At the rev-vdW-DF2 level, monoclinic TlHCl2 (P21/m) shows a volume of 25.8 Å³ per atom.
According to GGA-PBEsol, monoclinic CdBr3 (C2) has a volume of 35.4 Å³ per atom.
At the r2SCAN+rVV10 level, tetragonal Bi2Sc2TeSe (P4mm) (biaxially strained by +1% in the (100) plane) shows a volume of 26.1 Å³ per atom.
According to HSE, Ag2SnSe2Te (Cmc21) has a volume of 30.0 Å³ per atom.
According to GFN1-xTB (tight binding), trigonal Mo2W2SSe7 (P3m1) (biaxially strained by +1.5% in the (0001) plane) (remark: doubtful: it relaxed to a cell whose proportions differ from the given one's by over 8%) has a volume of 19.5 Å³ per atom.
At the HISS level, Rh4AgCu (Amm2) shows a volume of 13.9 Å³ per atom.
According to PET-OMat-S (machine-learned potential), NaPdSb (P63/mmc) has a volume of 20.4 Å³ per atom.
According to PET-OMat-S (machine-learned potential), CuWO3F2 (P21/m) has a volume of 13.6 Å³ per atom.
According to r²SCAN, trigonal Ni2RhIr7 (P3m1) (under uniaxial strain of -3% in the [0001] direction) has a volume of 13.4 Å³ per atom.
According to MACE-MPA-0 (machine-learned potential), tetragonal Ni5Co3 (P4/mmm) has a volume of 11.0 Å³ per atom.
According to HSE, tetragonal Mg2GeO4 (magnesium orthogermanate) (I4/mmm) has a volume of 10.2 Å³ per atom. Measurements on Mg2GeO4 (Fd-3m) find a volume of 10.01 Å³/atom (diffraction).
According to r²SCAN, Y2Bi4O9 (C2/m) has a volume of 15.5 Å³ per atom.
According to GGA-PBEsol, orthorhombic Tl5Ir2Ba (Immm) (pressure: 1.5 GPa) has a volume of 24.6 Å³ per atom.
According to PET-MAD-S 1.6 (machine-learned potential), tetragonal Li2TiF6 (lithium hexafluorotitanate) (P42/mnm) (biaxially strained by +0.8% in the (100) plane) has a volume of 10.6 Å³ per atom. In experiments on unstrained Li2TiF6 (P42/mnm), the volume is 10.64 Å³/atom (diffraction).
According to PET-OMat-S (machine-learned potential), trigonal Al5Ru4Ni (P3m1) has a volume of 14.1 Å³ per atom.
According to r²SCAN, orthorhombic Al6Zr3HfSc2 (Imm2) (ordered Imm2 structure with 67% unlike-atom pairs) has a volume of 19.1 Å³ per atom.
According to r²SCAN, rhombohedral Rh3Zr2Y2 (R-3m) has a volume of 21.3 Å³ per atom.
At the r²SCAN level, Pt2Ni3TiAl6 (Amm2) (+1.5% uniaxial strain along [100]) shows a volume of 13.5 Å³ per atom.
According to r²SCAN, Mo2As2P (Amm2) has a volume of 17.0 Å³ per atom.
At the HSE level, monoclinic In2MgSe2Te2 (C2) shows a volume of 32.7 Å³ per atom.
At the mBEEF level, hexagonal SnGaFeZr6 (P-6) shows a volume of 20.3 Å³ per atom.
According to GGA-PBEsol, orthorhombic Ru4TiGe3 (Pmmm) has a volume of 13.6 Å³ per atom.
According to MACE-MPA-0 (machine-learned potential), trigonal PdCo2La6 (P-31m) (ordered P-31m structure with 67% unlike-atom pairs) has a volume of 33.2 Å³ per atom.
At the WC level, rhombohedral RhYH6 (R-3m) shows a volume of 7.9 Å³ per atom.
According to r²SCAN, orthorhombic PtMoB2 (Pnma) has a volume of 10.8 Å³ per atom.
At the BEEF-vdW level, rhombohedral Hg4MgS2Se3 (R3m) shows a volume of 29.2 Å³ per atom.
At the GGA-PBEsol level, tetragonal NpOSe (P4/nmm) (under uniaxial strain of +0.8% in the [100] direction) shows a volume of 16.7 Å³ per atom. Experimentally, unstrained NpOSe (P4/nmm) has a volume of 17.31 Å³/atom (100 K, diffraction).
According to MACE-MPA-0 (machine-learned potential), rhombohedral CaGeSe2O8 (R-3m) has a volume of 14.4 Å³ per atom.
At the GGA-PBEsol level, B2 AlIr (Pm-3m) (under uniaxial strain of +3% in the [110] direction) shows a volume of 13.6 Å³ per atom.
At the r²SCAN level, orthorhombic RuTiAs2O8 (Amm2) shows a volume of 12.7 Å³ per atom.
At the rev-vdW-DF2 level, tetragonal Pb2RbF5 (I4/mmm) shows a volume of 18.6 Å³ per atom.
At the HSE level, chalcopyrite CuGaS2 (I-42d) (-0.75% uniaxial strain along [100]) shows a volume of 18.9 Å³ per atom. As measured, unstrained CuGaS2 (I-42d) has a volume of 18.75 Å³/atom (diffraction).